| Compound | Symmetry | Case | measured | Method | Remark | Result |
|---|---|---|---|---|---|---|
| monoclinic K₂SbNbO₆ | Pm | neutral Hᵢ center, 30-atom cell, from the pure elements | - | SevenNet-0 (machine-learned potential) | - | energy of formation -0.14 eV |
| cubic strontium titanate | Pm3̄m | - | volume 11.85 Å³/atom (diffraction) | PBEsol | - | mean atomic volume 11.8 Å³/atom |
| W2MoS3Se3 | - | I substituting for Se (site 3 of 3) in a sheet, 11.1% I | - | PBE0@PBE | doubtful | calculated largest spacing between adjacent energy levels near the Fermi level 1.647 eV |
| triclinic BaSrCd₂As₄O₁₄ | P1 | - | - | PBEsol | - | average bond length from Sr to its 9 closest atoms 2.756 Å |
| rhombohedral Zn₂STe | R3m | - | - | Stillinger-Weber (force field) | - | mean atomic volume 24.3 Å³/atom |
| tetragonal Sc₂InN₃ (scandium indium nitride) | I4/mmm | (110) surface plane, 4.6 Å film | - | PET-OMat-S (machine-learned potential) | - | γ_surf 0.91 J m-2 |
| orthorhombic WRuO₄ (tungsten ruthenium oxide) | Cmmm | - | - | LDA | - | electronic DOS in a window of about ±0.4 eV centered on the Fermi energy 0.496 states/eV per atom |
| titanium dioxide-II | Pbcn | (001) surface plane, 12.2 Å film | TiO2 (rutile, P42/mnm): electron affinity 3.9 eV (approximate) | PBE | - | CBM depth below vacuum 4.38 eV |
| rhombohedral In₂Al₃P₄As | R3m | (112̄0) surface plane, 4.0 Å film | - | PBEsol | - | average nearest-neighbor distance 2.354 Å; distance between the top and bottom atomic planes of the slab 2.634 Å; minimum distance between any two atoms 2.295 Å |
| Ba2LaTaO6 | R-3 | - | - | PBE | - | calculated largest spacing between adjacent energy levels near the Fermi level 3.698 eV; calculated occupied-unoccupied gap 3.698 eV |
| trigonal As₄SeS | P3m1 | Br_Se center (site 2 of 2), 1 in 6 | - | PBEsol | doubtful: it includes the strain energy of another functional's geometry | energy of substitution -0.83 eV |
| orthorhombic CoAgCu₃ intermetallic | Imm2 | (010) surface plane, 5.4 Å film | - | PBEsol | - | electronic DOS in a window of about ±0.2 eV centered on the Fermi energy 0.898 states/eV per atom; spin polarisation in the vicinity of the Fermi level -63.17 %; largest local magnetic moment (spin contribution) 1.842 μ_B |
| monoclinic WSSe | Cm | - | - | PBE+D3(BJ) | - | mean atomic volume 18.6 Å³/atom |
| cubic magnesium silicide | - | - | formation enthalpy -67 kJ/mol | SCAN | doubtful: it includes the strain energy of another functional's geometry | E_f -0.19 eV per atom |
| dhcp aluminum | P6₃/mmc | neutral V_Al center (site 2 of 2), 48-atom cell | - | r2SCAN | - | electronic DOS in a window of about ±0.4 eV centered on the Fermi energy 0.357 states/eV per atom |
| rhombohedral WSeTe | R3m | ultrathin sheet, 4 layers | - | r²SCAN+D3(BJ) | doubtful: the gap is so narrow that the bands may be crossed or inverted | calculated smallest direct gap 0.031 eV |